Computed values

ilmenite (FeO3Ti) (-1.2% biaxial strain parallel to (0001)) was studied in LDA, where its net magnetization equals 0.80 Bohr magnetons per atom.

In experiments on LiNbO3 (R3c), the volume is 10.62 Å³/atom (293 K, diffraction). ferroelectric LiNbO3 (R3c) was studied in PET-OMAD-S (machine-learned potential), where its average volume per atom equals 10.5 Å³/atom.

CoNi2Ru (F-43m) was studied in AM05, where its calculated Eg equals 0.00 eV.

In the lab, Te (P3121) at ambient pressure shows a volume of 33.94 Å³/atom (diffraction). Within PET-OMAD-S (machine-learned potential), tellurium (Pbam) (at 4 GPa) is found to have an average volume per atom of 29.0 Å³/atom.

Within PBE, TiMo (Pm-3m) is found to have an average volume per atom of 15.8 Å³/atom.

MoSe7TeW3 (P3m1) (+1% uniaxial deformation along [1-100]) was studied in PBE0@PBE, where its calculated Eg equals 1.83 eV.

Within PBE, a two-dimensional crystal of indium monosulfide is found to have a minimum optical phonon frequency ω_min at the Γ point (imaginary modes negative) of 43.67 cm^-1.

Experiment gives NaI (Fm-3m) at ambient pressure a density of 3.667 g/cm³. Experiment gives NaI (rocksalt, Fm-3m) at ambient pressure a = 6.473 Å (298 K). Within r²SCAN, sodium iodide (Fm-3m) (at 0.5 GPa) is found to have an a-axis length of 6.389 angstrom, a ρ of 3.817 g/cm3, a nearest-neighbor distance averaged over all atoms of 3.195 angstrom, a shortest center-to-vertex distance in the I coordination polyhedron of 3.195 angstrom, a maximum first-shell I–neighbour separation r_max of 3.195 angstrom and a change in cell volume of -2.615 %.

Measurements on GeSe (Pnma) find a band gap of 1.13 eV (single crystal, room-temperature absorption). Within HSEsol, rhombohedral germanium selenide is found to have a calculated Eg of 0.63 eV.

C8Hf3Si5 (P-4) was studied in PET-OMAD-S (machine-learned potential), where its E_f equals -0.05 eV/atom.

Cs2TiCl6 (Fm-3m) was studied in PBEsol (remark: without LO-TO splitting), where its ω_max(Γ) equals 326 cm^-1.

HfSi4TiZr2 (Pmm2) (at 12 GPa) was studied in LDA, where its maximum first-shell Ti–neighbour separation r_max equals 2.834 angstrom and its change in cell volume equals -8.828 %.

Al3As2In3PSb3 (Cm) (at 1.5 GPa) was studied in PBEsol, where its a-axis length equals 15.85 angstrom, its lattice constant b equals 4.223 angstrom, its lattice constant c equals 10.12 angstrom, its ρ equals 4.954 g/cm3, its nearest-neighbor distance averaged over all atoms equals 2.543 angstrom and its shortest center-to-vertex distance in the Al coordination polyhedron equals 2.393 angstrom.

Within AM05, Co3PdPt3 (R3) is found to have a density of electronic states g(E) within roughly 0.2 eV on either side of the Fermi level of 0.993 states/eV per atom, a spin polarization P close to the Fermi level of -57.16 % and a maximum atom-resolved spin moment of 1.960 μ_B.

Within LDA, indium fluoride (Pm-3m) ((110) biaxial strain, ε∥ = -3%, ε⊥ = 0) is found to have an electron band mass of 0.42 m_0.

As measured, Cd2Ta2O7 (Fd-3m) has a volume of 12.71 Å³/atom (diffraction). Within CHGNet 0.3.0 (machine-learned potential), pyrochlore cadmium pyrotantalate is found to have an average volume per atom of 13.2 Å³/atom.

Experiment gives MgF2 (P42/mnm) an electronic permittivity of 1.9 (rutile). rutile MgF2 (P42/mnm) was studied in PBE, where its minimum optical phonon frequency ω_min at the Γ point (imaginary modes negative) equals 88.59 cm^-1 and its direction-averaged optical dielectric constant equals 1.971.

NaOSY (Pmm2) was studied in WC, where its electron band mass equals 0.50 m_0.

In experiments on CoNi3 (alloy, Fm-3m), the saturation moment per atom is 0.9625 μB (magnetic induction). Within r²SCAN, CoNi3 (R-3m) is found to have a net magnetization of 0.98 Bohr magnetons per atom.

VW4 (Fmmm) was studied in PBEsol, where its density of electronic states g(E) within roughly 0.2 eV on either side of the Fermi level equals 0.461 states/eV per atom.

rocksalt lanthanum nitride was studied in MACE-MPA-0 (machine-learned potential), where its polycrystalline shear modulus in the Voigt-Reuss-Hill approximation equals 61.67 GPa, its Hill Young's modulus EH equals 158.7 GPa, its elastic constant C11 equals 194.1 GPa, its elastic constant C12 equals 88.96 GPa, its elastic constant C44 equals 68.64 GPa and its Poisson's ratio (Hill) equals 0.287.

CoO4Sb (I-4m2) (+1.6% biaxial strain parallel to (100)) was studied in PBEsol (remark: doubtful), where its maximum atom-resolved spin moment equals 0.922 μ_B.

α-quartz silica (P3221) (+2.4% biaxial strain parallel to (10-10)) was studied in rigid-ion Morse (force field), where its strain energy Es equals 4.371 meV atom⁻¹ and its direction-averaged in-plane stress σip (positive for tension) equals 2.177 GPa.

BaHgPb (C2/m) (+3% biaxial strain parallel to (001)) was studied in r²SCAN (remark: doubtful), where its density of electronic states g(E) within roughly 0.2 eV on either side of the Fermi level equals 0.216 states/eV per atom.